Calculated properties

At the revPBE+D3 level, rhombohedral SbI3 (R-3) shows a calculated direct band gap of 2.03 eV. As measured, SbI3 (R-3) has a band gap of 2.3 eV.

According to evGW0, paraelectric antimony sulfoiodide (structure from r2SCAN with the rVV10 vdW correction) has a calculated direct band gap of 2.68 eV. Measurements on it find a smallest direct gap of 1.88 eV (paraelectric, along c, 298 K, E parallel to c, absorption edge).

At the r2SCAN+D3 level, NaBa4Sb3O12 (Im-3m) shows a V/N of 14 A^3/atom. As measured, it has a volume of 14.18 Å³/atom (298 K, diffraction).

According to HSE06+D3, Co₃Lu (R-3m) has a μ_spin(Lu) of 0.34 μ_B and a μ_spin(Co) of 2.05 μ_B.

At the r2SCAN+U, with HSE06's ε∞ level, wolframite-type MnMoO4 (P2/c) shows a static dielectric constant of 17. In the lab, MnMoO4 (C2/m) shows a static permittivity of 9.32 (polycrystal, 97% dense, microwave dielectric measurement).

According to HSEsol, Zn₂SiO₄ (zinc silicate) (R-3) has a calculated direct band gap of 4.81 eV. In experiments on it, the band gap is 5.4 eV (willemite).

According to r2SCAN+D4, Ga₃CuK₂Se₆ (C2/c) has a V/N of 26 A^3/atom. Experiment gives it a volume of 26.18 Å³/atom (293 K, diffraction).

According to GGA-PBE, Sr2Si5N8 (Pmn21) has a calculated direct band gap of 3.24 eV. As measured, it has an optical gap of 4.4 eV (approximate, reflection spectrum).

At the HSE level, YAB (YAB) (R32) shows a θ_Debye of 790 K. Experimentally, it has a Debye temperature of 820 K (calorimetric, approximate value, from 1.5-25 K data, specific heat).

According to optB88-vdW, In₃Gd (Pm-3m) has an enthalpy of formation of -0.4 eV atom⁻¹.

According to GGA-PBEsol, TbB4 (P4/mbm) has a lattice parameter along the a axis of 7.073 angstrom and a c of 3.998 angstrom. Measurements on it find a = 7.12, c = 4.042 Å (ThB4 type, single crystal, neutron diffraction).

At the r2SCANh level, Al₂Os (I4/mmm) shows a calculated direct band gap of 2.02 eV.